Simulation summary

MnFePt3Ni3 in P-4m2 | SevenNet-l3i5 (machine-learned potential) | bulk modulus: 241 GPa
Sc2Ga2Al3N7 in Cm | PET-OMAD-S (machine-learned potential) | bulk modulus: 216 GPa
ordered Cs0.5K0.5F in R-3m, 2 GPa | PBEsol | bulk modulus: 38 GPa
ordered Sn0.125Si0.875 in I-42m | PBE | bulk modulus: 79 GPa
Al2NP in R3m | PET-OMAD-S (machine-learned potential) | bulk modulus: 115 GPa
LaScAl2O6 in P-3m1 | MACE-MPA-0+D3(BJ) (machine-learned potential) | bulk modulus: 158 GPa
face-centered cubic iridium | SevenNet-l3i5 (machine-learned potential) | bulk modulus: 354 GPa [lab value: bulk modulus = 355 GPa (fcc, 300 K)]
rock-salt ScP in Fm-3m | MACE-MPA-0 (machine-learned potential) | bulk modulus: 102 GPa
NiSi2 in Fm-3m | PBE | bulk modulus: 144 GPa
wurtzite zinc telluride in P6_3mc | PBEsol | bulk modulus: 51 GPa [lab value: ZnTe (F-43m): bulk modulus = 51 GPa]
ordered InSe0.75S0.25 in P3m1 | MACE-MPA-0+D3(BJ) (machine-learned potential) | bulk modulus: 29 GPa
TiTaW2Mo4 in P4/mmm | PBEsol | bulk modulus: 263 GPa